Experiment gives Na2O (Fm-3m) a volume of 14.25 Å³/atom (diffraction).
Task: estimate the r²SCANh result for Na2O (Fm-3m).
Answer: cell volume per atom 13.7 Å^3/atom

Task: estimate the r²SCAN result for V$_5$Ge (#65).
Answer: cell volume per atom 13.3 Å^3/atom

Task: estimate the r²SCAN+rVV10 result for Ho$_4$MgS$_7$ (#12).
Answer: cell volume per atom 21.7 Å^3/atom

Task: estimate the PBEsol result for Sc$_3$GeN (#127).
Answer: cell volume per atom 16.1 Å^3/atom

Q: What does r²SCAN+U give for Gd$_2$W$_2$O$_9$ (#14)?
A: The cell volume per atom is 12.4 Å^3/atom.

Q: What does r²SCAN give for Fe5Co2 (R-3m)?
A: The cell volume per atom is 11.5 Å^3/atom.

Q: What does r²SCAN+rVV10 give for Pb4SeS3 (R-3m)?
A: The cell volume per atom is 26.9 Å^3/atom.

Task: estimate the HSEsol result for Lu2Te3 (Fddd).
Answer: cell volume per atom 32.2 Å^3/atom

Experimentally, Ba2ZnWO6 (Fm-3m) has a volume of 13.37 Å³/atom (diffraction).
Task: estimate the r²SCAN+U result for barium zinc tungstate (#225).
Answer: cell volume per atom 13.4 Å^3/atom

Q: What does HSE06 give for ordered Cd$_{0.125}$Zn$_{0.875}$Se (#216)?
A: The cell volume per atom is 23.9 Å^3/atom.

Q: What does r²SCAN give for In3VO6 (Ia-3)?
A: The cell volume per atom is 12.4 Å^3/atom.

Q: What does r²SCAN+rVV10 give for RbAgGeF$_6$ (#149)?
A: The cell volume per atom is 17.6 Å^3/atom.

Q: What does r²SCAN give for Hf3NbC4 (Pm-3m)?
A: The cell volume per atom is 12.1 Å^3/atom.

Task: estimate the r²SCAN+rVV10 result for In2SeS (P-6m2).
Answer: cell volume per atom 27.9 Å^3/atom

Task: estimate the optB86b-vdW result for lead diselenide (#164).
Answer: cell volume per atom 26.3 Å^3/atom

Measurements on YIn (Pm-3m) find a volume of 27.65 Å³/atom (diffraction).
Task: estimate the r²SCAN result for YIn (#63).
Answer: cell volume per atom 28.3 Å^3/atom

Q: What does r²SCAN+rVV10 give for BiGa$_2$Se$_4$ (#126)?
A: The cell volume per atom is 26.9 Å^3/atom.

Task: estimate the vdW-DF-cx result for Ta$_5$SeS (#107).
Answer: cell volume per atom 17.4 Å^3/atom

Task: estimate the r²SCAN+rVV10 result for protactinium diantimonide (#129).
Answer: cell volume per atom 27.0 Å^3/atom

Q: What does r²SCAN+rVV10 give for Y$_3$BiTe$_3$ (#11)?
A: The cell volume per atom is 34.1 Å^3/atom.

Task: estimate the HSE06 result for TlCuTiSe$_3$ (#11).
Answer: cell volume per atom 23.3 Å^3/atom

Task: estimate the r²SCAN+U result for MgNi$_4$O$_8$ (#166).
Answer: cell volume per atom 10.3 Å^3/atom

Q: What does HSE06+D3 give for P2S3 (P21/c)?
A: The cell volume per atom is 21.0 Å^3/atom.

Q: What does r²SCAN+rVV10 give for Bi$_4$Sb$_3$Te (#164)?
A: The cell volume per atom is 33.6 Å^3/atom.